Task: estimate the r2SCAN meta-GGA result for Hf3NbO8 (P2/m).
Answer: crystallographic density Dx 8.519 g/cm3, average nearest-neighbour interatomic distance 2.055 Å, unit-cell edge length a 4.833 Å, lattice parameter b 3.165 Å, lattice parameter c 9.638 Å and β (conventional cell) 90.52 °

Task: estimate the optB86b-vdW result for a 2D sheet of WMoS2Se2 (biaxial in-plane strain ε = +0.75%).
Answer: ionization potential 5.68 eV

Q: What does PET-MAD-S 1.6 (machine-learned potential) give for Li2SbNbO6 (R-3, no. 148)?
A: The minimum optical phonon frequency ω_min at the Γ point (imaginary modes negative) is 102.7 cm^-1.

Q: What does GFN1-xTB (tight binding) give for SnSi4C5 (P3m1, no. 156)?
A: The elastic stiffness constant C13 is 82.58 GPa, the elastic stiffness constant C33 is 419.5 GPa and the elastic stiffness constant C44 is 93.30 GPa.

Q: What does DFT (PBEsol) give for InAlP2 (P-4m2, no. 115) (uniaxial ε_[001] = +1%, ε⊥ = 0)?
A: The ΔE vs. the undeformed cell is 0.739 meV/atom and the uniaxial stress (tension positive) is 1.068 GPa.

Q: What does DFT (PBE) give for SiGe (R3m, no. 160)?
A: The volume is 22.1 Å^3/atom.

Task: estimate the DFT-LDA result for CsCuS2 (Cmcm, no. 63).
Answer: volume 31.7 Å^3/atom

Task: estimate the PBE+D3(BJ) result for HfTiS4 (P-3m1, no. 164) (uniaxial ε_[0001] = +2.4%, ε⊥ = 0) (remark: without LO-TO splitting).
Answer: top zone-centre optical mode 357 cm^-1

Q: What does DFT (PBEsol) give for Mg2ZnO3 (P-3m1, no. 164) (uniaxially strained by +3% along [0001])?
A: The harmonic mean of the directional hole effective masses is 1.046 m₀.

Task: estimate the r2SCAN meta-GGA result for a 2D sheet of cupric chloride (in-plane uniaxial ε = -1.5%, ⊥ shortest lattice translation) (remark: doubtful).
Answer: magnetic moment per atom 0.33 μ_B/atom

Q: What does AM05 give for Lu4PO4Cl (C2/m)?
A: The calculated Eg (direct) is 0.544 eV.

Task: estimate the DFT (PBEsol) result for Zn2SSe (P3m1) (-3.6% biaxial strain in the (0001) plane).
Answer: harmonic mean of the directional hole effective masses 0.354 m₀, ΔE vs. the undeformed cell 26.79 meV/atom and half-trace of the in-plane stress tensor (compression negative) -5.705 GPa

Q: What does DFT (PBEsol) give for TiNbO4 (P-4m2, no. 115) (under an applied pressure of 3 GPa)?
A: The volume is 9.9 Å^3/atom.

Task: estimate the DFT (PBEsol) result for V4C3N (Pm-3m, no. 221).
Answer: compression modulus 333 GPa

Task: estimate the DFT (PBEsol) result for HfZr3Si4 (Pm, no. 6).
Answer: volume 17.2 Å^3/atom

Q: What does r2SCAN meta-GGA give for Co4B3 (C2/c)?
A: The magnetic moment per atom is 0.50 μ_B/atom.

As measured, TiO2 (phase not stated) has a band gap of 3.0 eV (298 K).
Q: What does GW (G₀W₀@LDA) give for titania (P4_2/nmc, no. 137)?
A: The calculated band-gap energy is 3.90 eV.

Q: What does r2SCAN+rVV10 give for CoCu (P6_3/mmc, no. 194)?
A: The electronic DOS in a window of about ±0.2 eV centered on the Fermi energy is 0.515 states/eV per atom, the average vF is 5.350 10⁵ m/s, the spin polarization near the Fermi level is -43.84 % and the max. atomic spin moment ms is 1.927 Bohr magnetons.

In the lab, Ge (Fd-3m) shows a volume of 22.63 Å³/atom (298 K, diffraction).
Task: estimate the DFT (PBE) result for diamond-cubic germanium (Fd-3m, no. 227).
Answer: volume 24.0 Å^3/atom

Task: estimate the DFT (PBEsol) result for Nb6CoCu (Pm-3, no. 200) (constrained to the Mo6CoCu lattice).
Answer: average nearest-neighbour interatomic distance 2.465 Å and average Nb-site bond length (14 nearest neighbors) 2.814 Å

Q: What does DFT (PBEsol) give for SnGeSeTe (R3m) (+3.38% shear strain between [0001] and [1-100])?
A: The calculated Eg (direct) is 0.245 eV.

Q: What does MACE-MPA-0 (machine-learned potential) give for MgZn3S2Se2 (P3m1, no. 156) (uniaxially strained by -0.75% along [0001])?
A: The minimum optical phonon frequency ω_min at the Γ point (imaginary modes negative) is 43.94 cm^-1.

Q: What does r2SCAN meta-GGA give for ZrTiN2 (Cm)?
A: The electronic DOS in a window of about ±0.4 eV centered on the Fermi energy is 0.377 states/eV per atom and the energy relative to the ordered C2/m structure is 5.143 meV/atom.

Q: What does DFT (PBEsol) give for AuCu3Sn4 (C2/m, no. 12) (-1.5% isotropic strain within the (001) plane) (remark: doubtful)?
A: The half-trace of the in-plane stress tensor (compression negative) is -2.497 GPa.

Q: What does DFT (PBEsol) give for Fe2CuPt3Ni2 (Pmmm, no. 47) (remark: not the ground state)?
A: The electronic DOS in a window of about ±0.2 eV centered on the Fermi energy is 0.866 states/eV per atom, the spin polarization near the Fermi level is -55.18 % and the max. atomic spin moment ms is 2.995 Bohr magnetons.

Task: estimate the LAK result for ScBa2TaO6 (Pmm2) (remark: doubtful).
Answer: harmonic mean of the directional hole effective masses 1.724 m₀

Q: What does SevenNet-l3i5 (machine-learned potential) give for Au2AgSb (P-6m2, no. 187)?
A: The elastic stiffness constant C44 is 7.79 GPa, the VRH Poisson's ratio is 0.461, the longitudinal sound speed in the polycrystalline material is 2.771 km/s, the transverse sound velocity vt of the polycrystalline aggregate is 0.745 km/s and the Debye temperature derived from elastic moduli is 92.88 K.

Q: What does r2SCAN meta-GGA give for mercurous oxide (Pn-3m, no. 224) (constrained to the Ag2O lattice)?
A: The minimum optical phonon frequency ω_min at the Γ point (imaginary modes negative) is -104.8 cm^-1.

Q: What does DFT (PBEsol) give for Ba2SnPbO6 (Cmmm, no. 65) (constrained to the Ba2SnTiO6 lattice) (remark: doubtful: the gap is so narrow that the bands may be crossed or inverted)?
A: The calculated Eg (direct) is 1.069 eV.

Task: estimate the SevenNet-l3i5 (machine-learned potential) result for Zn3PbSn2P6 (P-4m2).
Answer: elastic stiffness constant C44 33.50 GPa

Q: What does DFT (PBE) give for inverse spinel magnesium orthostannate (Imma, no. 74)?
A: The volume is 11.9 Å^3/atom.

When NaNO3 (R-3c) at ambient pressure is measured, the volume is 12.50 Å³/atom (diffraction).
Q: What does DFT-LDA give for nitratine (sodium nitrate) (under an applied pressure of 4 GPa)?
A: The volume is 10.3 Å^3/atom.